Computed values

optPBE-vdW predicts that 1T'-tungsten telluride (P21/m) has a density of states N(E) averaged over approximately EF ± 0.4 eV of 0.267 states/eV per atom.
r2SCAN meta-GGA gives the (110) surface of PtCu2Al (F-43m) (4.2 Å film) (remark: doubtful) a density of states N(E) averaged over approximately EF ± 0.2 eV of 0.370 states/eV per atom.
DFT-LDA predicts that the (100) surface of MgZn2O3 (Pmn21) (9.7 Å film) (remark: doubtful: it includes the strain energy of another functional's geometry) has a surface formation energy of 1.30 J m⁻².
HSEsol predicts that a rhenium-on-iridium substitution in rutile-type iridium dioxide (1 of 8 replaced) (remark: doubtful) has a total spin moment per cell of 3.741 μ_B.
r2SCAN meta-GGA predicts that a lead-on-antimony substitution in a sheet of CoSb2O3Br2 (25% Pb doping) (remark: not the ground state) has a lattice constant a of 5.175 Å, a lattice constant b of 8.318 Å, a height difference Δz between the highest and lowest atoms of 6.128 Å, a mean dopant–neighbour distance over the 3 closest atoms of 2.383 Å and a change in the in-plane area per atom of 0.597 %.
DFT (PBEsol) gives a neutral scandium vacancy defect (site 1 of 2) in InSc2N3 (C2/c) (36-atom supercell) (remark: doubtful: the moment doesn't fit the electron count, so bands are partly filled on this k-mesh) a total spin moment per cell of 0.557 μ_B and a maximum local spin moment of 0.090 μ_B.
r2SCAN meta-GGA gives neutral antisite iridium on the nickel sublattice in Al4NiRhIr2 (P4mm) (32-atom supercell, elemental reference states) a formation enthalpy of -0.69 eV.
r2SCAN meta-GGA predicts that a cobalt-on-nickel substitution (next to 3 Ge, 3 Ni, 1 Pt and 3 Si) in Ni5Pt3Ge3Si5 (Cm) (1 of 10 replaced) has a lattice constant a of 10.66 Å, a lattice constant b of 6.960 Å, a unit-cell parameter c of 7.909 Å, a mean dopant–neighbour distance over the 10 closest atoms of 2.534 Å and a volumetric strain based on volume per atom of -0.376 %.
PBEsol0 gives PtTiHf2S8 (P2/m) a median photon energy hν for optical transitions of 5.096 eV.
AM05 gives a gallium-on-gold substitution (site 4 of 4) in In2CuAu9 (P4/mmm) (1 of 18 replaced) a density of states N(E) averaged over approximately EF ± 0.4 eV of 0.287 states/eV per atom.
r2SCAN meta-GGA gives KTiS2 (R-3m) a density of states N(E) averaged over approximately EF ± 0.4 eV of 0.619 states/eV per atom.
SG4 predicts that TaNbAgF12 (P1) (remark: doubtful: it includes the strain energy of another functional's geometry) has an energy relative to the composition-weighted average of Ta2AgF12 and Nb2AgF12 in their P-1 forms of -0.014 meV per atom.
DD-RSH-CAM predicts that an iron-on-germanium substitution in CaIrO3-type magnesium metagermanate (1 of 6 replaced) (remark: doubtful: the run may have ended in a false, metastable or unconverged electronic or spin state) has a computed largest energy gap near the Fermi level of 3.904 eV, a computed occupied-unoccupied gap of 3.904 eV, a total spin moment per cell of 2 μ_B and a maximum local spin moment of 2.433 μ_B. In the lab, undoped MgGeO3 (Pbca) shows an optical gap of 5.68 eV (polycrystal, 295 K, diffuse reflectance).
DD-r2SCANH gives neutral interstitial phosphorus in AlIn3P2Sb2 (Cmm2) (32-atom supercell) a computed largest energy gap near the Fermi level of 0.636 eV, a computed occupied-unoccupied gap of 0.636 eV, a total spin moment per cell of 1 μ_B and a maximum local spin moment of 0.193 μ_B.
GAM predicts that a (001)-oriented VRb2Se5 surface (C2) (thickness t = 14.8 Å) (remark: not the ground state) has a workfunction of 3.85 eV.
HSE06 hybrid DFT predicts that a sheet of CrPS3Te has a conduction band minimum below the vacuum level of 4.69 eV.